According to DFT-PBEsol, LaAlOSe₂ (C2/m, #12) has a V/N of 18.6 A^3/atom.
At the r2SCAN+D3(BJ) level, VMoRu (P4/nmm, #129) shows a V/N of 14.0 A^3/atom.
According to PET-OMAD-S+D3(BJ) (machine-learned potential), BiSbSTe₂ (Cm, #8) has a V/N of 27.9 A^3/atom.
At the DFT-PBEsol level, SrLaAgSTe₂ (Cmcm, #63) shows a V/N of 28.2 A^3/atom.
According to PET-MAD-S 1.6+D3(BJ) (machine-learned potential), ordered CdSe₀.₂₅S₀.₇₅ (P4̄3m, #215) has a V/N of 25.8 A^3/atom.
According to DFT-HSE06, Ti₅CuNi₂ (I4/mmm, #139) has a V/N of 14.4 A^3/atom.
According to DFT-r2SCAN, Cr₂MoCo₅ (Cmmm, #65) has a V/N of 11.0 A^3/atom.
According to DFT-PBEsol, ordered ZnAl₁.₅In₀.₅SiN₄ (C2, #5) (remark: doubtful: it relaxed to a cell whose proportions differ from the given one's by over 8%) has a V/N of 10.9 A^3/atom.
According to DFT-PBEsol, TiMo₃ (Fm3̄m, #225) has a V/N of 15.2 A^3/atom.
According to DFT-HSE06, Ba2CuAgAs2 (Amm2) has a V/N of 31.4 A^3/atom.
At the DFT-PBEsol level, cubic double perovskite Ba₂YNbO₆ shows a V/N of 14.9 A^3/atom. In experiments on it, the volume is 14.99 Å³/atom (diffraction).
According to DFT-PBEsol, RbNbI₄Cl₂ (P1̄, #2) has a V/N of 34.9 A^3/atom.
According to SevenNet-0 (machine-learned potential), SrNiZnGe₂ (F222, #22) has a V/N of 19.2 A^3/atom.
According to PBEsol+D3(BJ), MgCu2I4 (I-42m) has a V/N of 29.7 A^3/atom.
According to r2SCAN+rVV10, Hf₂PtS₃Se₃ (Cm, #8) has a V/N of 22.3 A^3/atom.
At the DFT-PBEsol level, MgY₂CoO₆ (R3̄, #148) shows a V/N of 10.5 A^3/atom.
According to PET-MAD-S 1.6 (machine-learned potential), ordered Ta₀.₈Nb₀.₂W (P4/mmm, #123) has a V/N of 16.9 A^3/atom.
According to BEEF-vdW, SrAgO₂ (P4/mmm, #123) has a V/N of 15.7 A^3/atom.
At the DFT-r2SCAN level, Pb₃CdSeTe₃ (Cm, #8) shows a V/N of 32.2 A^3/atom.
At the DFT-r2SCAN level, CuSiP₂ (I4̄2d, #122) shows a V/N of 17.7 A^3/atom.
According to DFT-PBEsol, DyAu2Al2 (P4/nmm) has a V/N of 19.4 A^3/atom.
According to DFT-PBEsol, ZrAu₂Ga (Fm3̄m, #225) has a V/N of 17.8 A^3/atom.
According to EAM (force field), TaTi2WMo2 (P4/mmm) has a V/N of 16.5 A^3/atom.
At the PET-OMat-S (machine-learned potential) level, Cd₄PdPtCu₆ (R3̄m, #166) shows a V/N of 15.6 A^3/atom.
At the DFT-HSE06 level, InAlGaBP₄ (Pm, #6) shows a V/N of 19.3 A^3/atom.
At the PET-OMat-S (machine-learned potential) level, NaNpCO₅ (Pmn2₁, #31) shows a V/N of 15.0 A^3/atom. Experiment gives NaNpCO5 (Pmn21) a volume of 14.16 Å³/atom (diffraction).
At the DFT-PBEsol level, Zr₅ScSn₂ (I4/mmm, #139) shows a V/N of 21.5 A^3/atom.
At the DFT-PBEsol level, MgSc₂Pd₃ (P4/mmm, #123) shows a V/N of 16.9 A^3/atom.
At the DFT-PBEsol level, Pt₃AuB₄ (C222, #21) shows a V/N of 13.8 A^3/atom.
At the DFT-HSE06 level, Pb2ClF5 (I4mm) shows a V/N of 24.7 A^3/atom.
At the PET-OMat-S (machine-learned potential) level, Sc₄Ir₃ (R3̄m, #166) shows a V/N of 18.9 A^3/atom.
At the DFT-r2SCAN level, SrZn₂P₂ (P3̄m1, #164) shows a V/N of 20.5 A^3/atom.